Computed values

MACE-MPA-0 (machine-learned potential) gives InGa<sub>2</sub>AlSb<sub>4</sub> [C2/m, monoclinic] a volume of 25 Å³ per atom.

PET-OMAD-S (machine-learned potential) predicts that ordered Sn<sub>0.5</sub>Ge<sub>0.5</sub>O<sub>2</sub> [I-4m2, tetragonal] (+2% isotropic strain within the (001) plane) has a volume of 12 Å³ per atom.

LDA predicts that cubic Ba<sub>2</sub>BiTaO<sub>6</sub> [Fm-3m, cubic] has a volume of 15 Å³ per atom.

optB88-vdW predicts that Cs2TiBr6 [Fm-3m] has a volume of 34 Å³ per atom.

PBEsol gives Y<sub>3</sub>Au<sub>3</sub>Ag<sub>3</sub>Al<sub>2</sub>Ga [Imm2, orthorhombic] (uniaxially strained by +2.4% along [001]) a volume of 19 Å³ per atom.

PBEsol gives Ru<sub>3</sub>Al<sub>5</sub> [Cmm2, orthorhombic] (remark: doubtful: it relaxed to a cell whose proportions differ from the given one's by over 8%) a volume of 14 Å³ per atom.

SCAN+rVV10 gives ordered Sr<sub>0.5</sub>Ca<sub>0.5</sub>S [R-3m, rhombohedral] (+3% isotropic strain within the (10-10) plane) a volume of 26 Å³ per atom.

PBEsol gives α-V2O5 [Pmmn] a volume of 13 Å³ per atom. Experimentally, V2O5 (Pmmn) has a volume of 12.65 Å³/atom (diffraction).